| compound | space group | case | experiment | theory | remark | result |
|---|---|---|---|---|---|---|
| tetragonal Sn2Rh | I4/mcm | - | - | PBEsol | - | density of states within about 0.4 eV of the Fermi energy 0.377 states/eV per atom |
| tetragonal In8IrLa2 | P4/mmm | neutral In_i, simulation box of 33 atoms | - | r2SCAN | - | density of states within about 0.4 eV of the Fermi energy 0.379 states/eV per atom |
| monoclinic Mo2W4C3 | Cm | - | - | HSE06 | - | density of states within about 0.4 eV of the Fermi energy 0.466 states/eV per atom |
| tetragonal AlFe14Si | P4/mmm | Cr_Fe (site 3 of 5), site fraction 1/28 | - | r2SCAN+rVV10 | doubtful | density of states within about 0.4 eV of the Fermi energy 0.617 states/eV per atom; spin polarization near the Fermi level -41.92 %; total spin magnetic moment of the cell 66.33 μ_B; largest on-site spin moment 2.848 μ_B |
| trigonal MoZrSeTe3 | P3m1 | neutral Mo_Zr, simulation box of 24 atoms | - | r2SCAN+rVV10 | - | density of states within about 0.4 eV of the Fermi energy 0.403 states/eV per atom |
| SrCuO2 | Cmcm | W substituting for Cu, 25% W | - | rVV10 | - | density of states within about 0.4 eV of the Fermi energy 0.206 states/eV per atom |
| tetragonal Pd6FeY | P4/mmm | neutral Vac_Y, simulation box of 32 atoms | - | r2SCAN | - | density of states within about 0.4 eV of the Fermi energy 0.732 states/eV per atom; spin polarization near the Fermi level -26.50 %; total spin magnetic moment of the cell 18.61 μ_B; largest on-site spin moment 3.647 μ_B |
| trigonal Ru2Ba3NaO9 | P-3m1 | - | - | r2SCAN | - | density of states within about 0.4 eV of the Fermi energy 0.626 states/eV per atom |
| orthorhombic CaSb2 | Fddd | As_Sb (next to 4 Ca and 8 Sb), site fraction 1/16 | - | rev-vdW-DF2 | doubtful | density of states within about 0.4 eV of the Fermi energy 0.310 states/eV per atom |
| tetragonal Ag4Zr4Si5Ge3 | I-42m | - | - | r2SCAN | - | density of states within about 0.4 eV of the Fermi energy 0.376 states/eV per atom; ZrAgGe2–ZrAgSi2 mixing energy (P4/nmm endmembers as reference) 11.01 meV per atom |
| tetragonal Al8NiZr2 | P4/mmm | - | - | HSE06 | - | density of states within about 0.4 eV of the Fermi energy 0.300 states/eV per atom |
| SrRh4Si3 | P4/mmm | neutral Rh vacancy, 32-atom cell | - | r2SCAN+D3(BJ)+SOC | - | density of states within about 0.4 eV of the Fermi energy 0.371 states/eV per atom |
| ErFe2Si2 | I4/mmm | - | - | r2SCAN+SOC | - | density of states within about 0.4 eV of the Fermi energy 1.040 states/eV per atom; largest on-site spin moment 2.838 μ_B; maximum absolute local orbital moment 1.034 μ_B |
| orthorhombic V2TiSi6 | C222 | Nb_V, site fraction 1/8 | - | MS-B86bl | - | density of states within about 0.4 eV of the Fermi energy 0.348 states/eV per atom |
| tetragonal Rh5Sc2B2Ge | P4/mbm | As_Ge, site fraction 1/4 | - | MS0 | - | density of states within about 0.4 eV of the Fermi energy 0.242 states/eV per atom |
| SrRuO3 | I4/mcm | - | SrRuO3 (Pnma): ordered moment = 1.4 μB (for Ru, neutron powder diffraction) | r2SCAN+rVV10 | - | density of states within about 0.4 eV of the Fermi energy 0.298 states/eV per atom; spin polarization near the Fermi level -73.73 %; largest on-site spin moment 1.442 μ_B |
| monoclinic Y6As2P3Bi | C2 | - | - | vdW-DF3-opt2 | - | density of states within about 0.4 eV of the Fermi energy 0.149 states/eV per atom |
| orthorhombic Sc4S3 | Cmmm | Se_S (site 1 of 2), site fraction 1/12 | - | HSE06 | - | density of states within about 0.4 eV of the Fermi energy 0.432 states/eV per atom |
| trigonal TiHf3Se5Te3 | P3m1 | Cl_Se (site 5 of 5), doped with 5% chlorine | - | rVV10 | - | density of states within about 0.4 eV of the Fermi energy 0.377 states/eV per atom |
| cubic ReYbBa2O6 | Fm-3m | Cl_O, site fraction 1/24 | - | r2SCAN+SOC | doubtful: the run may have ended in a false, metastable or unconverged electronic or spin state | density of states within about 0.4 eV of the Fermi energy 1.075 states/eV per atom |
| orthorhombic Sn4Cu3Au4Ni | Pmmm | neutral Sn_Cu (site 3 of 3), simulation box of 24 atoms | - | r2SCAN | - | density of states within about 0.4 eV of the Fermi energy 0.359 states/eV per atom |
| orthorhombic In3RhMg2 | Pmma | neutral N_i, simulation box of 24 atoms | - | WC | - | density of states within about 0.4 eV of the Fermi energy 0.328 states/eV per atom |
| tetragonal GaPt6Y | P4/mmm | neutral Ga_Y, simulation box of 32 atoms | - | HISS | - | density of states within about 0.4 eV of the Fermi energy 0.448 states/eV per atom |
| tetragonal ScYSe2 | P4/mmm | neutral Sc_Se (next to 4 Sc and 2 Y), simulation box of 32 atoms | - | PBEsol | - | density of states within about 0.4 eV of the Fermi energy 0.629 states/eV per atom |
| hexagonal SnZnY | P63/mmc | Lu_Y (next to 6 Zn), site fraction 1/12 | - | HSE06 | - | density of states within about 0.4 eV of the Fermi energy 0.148 states/eV per atom |
| orthorhombic Mn5B3 | Fmmm | neutral Vac_B (9-fold site), simulation box of 32 atoms | - | PBEsol | doubtful: it relaxed to a cell whose proportions differ from the given one's by over 8% | density of states within about 0.4 eV of the Fermi energy 0.926 states/eV per atom; spin polarization near the Fermi level 37.70 %; total spin magnetic moment of the cell 24.16 μ_B; largest on-site spin moment 1.354 μ_B |
| TiAl | I41/amd | neutral Al vacancy, 36-atom cell | - | PBEsol | - | density of states within about 0.4 eV of the Fermi energy 0.788 states/eV per atom |
| monoclinic Pd4La3Ge4 | C2/m | As_Ge (5-fold site), site fraction 1/12 | - | HSE06 | - | density of states within about 0.4 eV of the Fermi energy 0.494 states/eV per atom |
| ScRh2PtB | P2/m | Zn substituting for Pt, 1 in 6 | - | HSEsol | - | density of states within about 0.4 eV of the Fermi energy 0.156 states/eV per atom |
| trigonal Ti3HfAs2P2 | P3m1 | - | - | r2SCAN-L | - | density of states within about 0.4 eV of the Fermi energy 0.413 states/eV per atom |
| orthorhombic Al8SiCN4S2 | Amm2 | - | - | PBEsol+D3(BJ) | - | density of states within about 0.4 eV of the Fermi energy 0.128 states/eV per atom |
| tetragonal Al4Pt3IrSr2 | P-4m2 | - | - | HSE06 | - | density of states within about 0.4 eV of the Fermi energy 0.350 states/eV per atom |